Computed values

formula  symmetry  case  measured  functional  remark  result
Ti2MoSn  P4/mmm  -  -  HSE  -  heat of formation -0.36 eV/atom
zincblende GaN  F-43m  (110) biaxial strain, ε = +1%  unstrained GaN (F-43m): highest zone-centre phonon 552 cm⁻¹  r²SCAN  without LO-TO splitting  highest phonon wavenumber at q = 0 (without LO–TO splitting) 544 cm⁻¹
Al3BAs4  Pmm2  -  -  HSE  -  crystallographic density D_x 3.984 g/cc; mean nearest-neighbour (NN) spacing 2.278 Å; cell parameter a 3.826 Å; lattice parameter b 7.739 Å; c-axis length 5.511 Å; average As-site bond length (first coordination sphere) 2.324 Å
B2NP  R3m  -  -  GFN1-xTB (tight binding)  -  cell volume per atom 8.9 Å³ per atom